DFT results

Task: estimate the PBEsol result for ordered Si0.5Ge0.5 in P3m1 ((10-10) plane strained biaxially by -1%) (remark: doubtful: the gap is so narrow that the bands may be inverted).
Answer: hole mass (harmonic mean over directions) 0.124 m_e

Task: estimate the LDA result for ordered Sc0.625Al0.375N in P3m1.
Answer: hole mass (harmonic mean over directions) 0.440 m_e

Task: estimate the LDA result for InAl3O6 in R-3.
Answer: hole mass (harmonic mean over directions) 1.922 m_e

Q: What does LDA give for Na2TiMoO6 in R3 ((0001) plane strained biaxially by -1.5%) (remark: doubtful)?
A: The hole mass (harmonic mean over directions) is 2.410 m_e.

Task: estimate the r²SCAN result for an isolated sheet of ZrSSe (fixed SnSSe cell).
Answer: hole mass (harmonic mean over directions) 0.237 m_e

Q: What does PBEsol+U give for HfSn3O8 in C222 (remark: doubtful)?
A: The hole mass (harmonic mean over directions) is 2.886 m_e.

Task: estimate the TPSS result for ordered Mg0.5Zn0.5SiN2 in Pc (+2.4% [010] uniaxial strain).
Answer: hole mass (harmonic mean over directions) 1.134 m_e

Task: estimate the PBEsol result for InGaAlP3 in P3m1.
Answer: hole mass (harmonic mean over directions) 0.236 m_e, shear modulus (Hill average) 41.99 GPa, Young's modulus (Hill average) 106.8 GPa, elastic constant C11 139.6 GPa and elastic constant C12 48.40 GPa

Task: estimate the r²SCAN result for A-type lanthanum sesquioxide ((0001) plane strained biaxially by +1.6%).
Answer: hole mass (harmonic mean over directions) 1.786 m_e, energy relative to the unstrained cell 5.584 meV/atom and mean in-plane stress, positive in tension 3.450 GPa

Q: What does PBE+D3(BJ) give for TiCl4 (tetrachlorotitanium) in P2/c (remark: doubtful)?
A: The hole mass (harmonic mean over directions) is 1.322 m_e.

Task: estimate the PBEsol+D3(BJ) result for cotunnite-type calcium dihydride.
Answer: hole mass (harmonic mean over directions) 1.642 m_e

Task: estimate the LDA result for SnSi5C6 in P3m1 (+3% [11-20] uniaxial strain).
Answer: hole mass (harmonic mean over directions) 0.614 m_e, energy relative to the unstrained cell 12.19 meV/atom and uniaxial stress, positive in tension 11.48 GPa

Task: estimate the PBE result for Na2PtO3 in Fddd (-3% biaxial strain in (001), no Poisson relaxation).
Answer: hole mass (harmonic mean over directions) 1.961 m_e, energy relative to the unstrained cell 17.13 meV/atom and mean in-plane stress, positive in tension -8.062 GPa

Q: What does PBE give for InGaZnO4 (indium gallium zinc oxide) in R3m ((0001) plane strained biaxially by -0.8%) (remark: doubtful)?
A: The hole mass (harmonic mean over directions) is 1.009 m_e.

Q: What does LDA give for Ge2SiN4 in I-42d ((001) plane strained biaxially by +1%) (remark: doubtful)?
A: The hole mass (harmonic mean over directions) is 1.426 m_e.

Q: What does RPBE give for ordered Sn0.75Si0.25O2 in Immm?
A: The hole mass (harmonic mean over directions) is 1.473 m_e.

In the lab, CsMnI3 (P63/mmc) shows an ordered moment of 3.7 μB (for Mn, at a low temperature, by neutron scattering).
Q: What does PBE give for CsMnI3 (cesium manganese triiodide) in P63/mmc?
A: The hole mass (harmonic mean over directions) is 2.684 m_e and the largest spin moment on one atom is 4.325 μB.

Q: What does LDA give for LuZn3PAs2 in P-6m2 (+1% uniaxial strain along [0001])?
A: The hole mass (harmonic mean over directions) is 0.134 m_e, the energy relative to the unstrained cell is 1.192 meV/atom and the uniaxial stress, positive in tension is 1.686 GPa.

Q: What does rev-vdW-DF2 give for ZrS2 (zirconium disulphide) in Pca21 (uniaxial strain ∥ [100]: +1.5%, transverse dimensions constant)?
A: The hole mass (harmonic mean over directions) is 0.357 m_e.

Task: estimate the PBEsol result for InAl2P2Sb in P3m1.
Answer: hole mass (harmonic mean over directions) 0.216 m_e, shear modulus (Hill average) 33.82 GPa, Young's modulus (Hill average) 86.71 GPa, elastic constant C11 117.5 GPa and elastic constant C12 42.97 GPa

Task: estimate the r²SCAN result for rhombohedral lanthanum aluminium oxide in R-3c ((0001) plane strained biaxially by +1%) (remark: doubtful).
Answer: hole mass (harmonic mean over directions) 1.167 m_e

Task: estimate the PBEsol result for ordered Al0.5Ga0.5Sb in P-4m2.
Answer: hole mass (harmonic mean over directions) 0.064 m_e

Task: estimate the rev-vdW-DF2 result for ordered MoS0.5SeTe0.5 in P3m1 ((0001) plane strained biaxially by +1%).
Answer: hole mass (harmonic mean over directions) 0.957 m_e, energy relative to the unstrained cell 2.509 meV/atom and mean in-plane stress, positive in tension 2.024 GPa

Q: What does PBEsol give for Ba2CaZr3O9 in P-3m1 (remark: doubtful)?
A: The hole mass (harmonic mean over directions) is 1.236 m_e.

Task: estimate the PBE+D3 result for ordered Ga0.5Al0.5P in P3m1 (+1.5% [11-20] uniaxial strain).
Answer: hole mass (harmonic mean over directions) 0.313 m_e, energy relative to the unstrained cell 1.818 meV/atom and uniaxial stress, positive in tension 1.861 GPa

Q: What does WC give for Zn6SnO8 in Fm-3m?
A: The hole mass (harmonic mean over directions) is 0.820 m_e.

Q: What does LDA give for a sheet of GeSb2Te4?
A: The hole mass (harmonic mean over directions) is 0.214 m_e.

Task: estimate the PBEsol result for ordered Ge0.2Si0.8C in I-4m2.
Answer: hole mass (harmonic mean over directions) 0.462 m_e

Q: What does r²SCAN give for Pb6OTe5 in C2/m?
A: The hole mass (harmonic mean over directions) is 0.203 m_e.

Task: estimate the GLLB-SC result for rhombohedral barium metatitanate ((0001) plane strained biaxially by +1%).
Answer: hole mass (harmonic mean over directions) 2.148 m_e

Q: What does PBE give for K2NaAsCl6 in Fm-3m (under an applied pressure of 4 GPa)?
A: The hole mass (harmonic mean over directions) is 2.019 m_e.

Q: What does LDA give for ordered AlP0.75As0.25 in Amm2?
A: The hole mass (harmonic mean over directions) is 0.300 m_e.